[HSE] BaBiO2Cl in Cmcm, (100) surface, 5.8 Å film: computed energy band gap = 3.72 eV; vs lab value: bulk BaBiO2Cl (Cmcm): band gap = 3.71 eV (powder, UV-vis diffuse reflectance)
[HSEsol] Ta1 Te4 V1 in P2/m, monoclinic, 2D form, number of layers: 1: computed energy band gap = 0.00 eV
[GGA-PBE] WGe2 (tungsten digermanide) in I4/mmm, tetragonal, (001) surface, 8.3 Å thick layer: computed energy band gap = 0.00 eV
[BLYP] AgPb, (110) film, about 13 Å thick, with Au for the outermost Ag: computed energy band gap = 0.00 eV
[HSE06@PBE] C2 Hf1 Si1(11-20) slab in P3m1, trigonal, 8.3 Å thick layer: computed energy band gap = 1.77 eV
[HSE06@PBE] ordered Hg0.5Zn0.5S(11-20) slab in P3m1, trigonal, 8.0 Å thick layer: computed energy band gap = 2.38 eV
[GGA-PBE] rutile-type iridium(IV) oxide(100) slab, 6.8 Å thick layer: computed energy band gap = 0.00 eV; vs lab value: bulk IrO2 (rutile, P42/mnm): band gap = 0 eV (metallic, no gap)
[GGA-PBE] Co1 Fe4(110) slab in I4/m, tetragonal, 13.5 Å thick layer: computed energy band gap = 0.00 eV
[RPBE+D3] BiTeCl (bismuth tellurium chloride) in P63mc, hexagonal, 2D form, number of layers: 1: computed energy band gap = 1.90 eV; vs lab value: bulk BiTeCl (polar hexagonal layered, P63mc): band gap = 0.7 eV (optical spectroscopy)
[rev-vdW-DF2] θ-tantalum(III) nitride in P-6m2, hexagonal: computed energy band gap = 0.00 eV; vs lab value: TaN (ε, hexagonal B35): band gap = 0 eV (a metal, no gap)
[GGA-PBEsol] Ge5S2Te3 in Cm: computed energy band gap = 0.41 eV
[HSEsol] Nb1 O4 Ti1, thin (100)-oriented layer, approximately 13 Å in thickness, {110}-oriented in the parent tetragonal frame, sulfur in place of the outermost oxygen: computed energy band gap = 0.00 eV
[rSCAN] Br2 Cl1 Cs1 Ge1 in Cm, monoclinic: computed energy band gap = 1.60 eV
[HSE06@PBE] Cd2 Mg5 Te10 Zn3 in Pm, monoclinic: computed energy band gap = 2.16 eV
[GGA-PBEsol] Al3As2Sb in I-4m2: computed energy band gap = 1.05 eV
[HSE] ScSbSe2Te in R3m, sheet, 2 layers (remark: doubtful: the step to a band edge, which was taken from another method's bands, may not hold here): computed energy band gap = 0.00 eV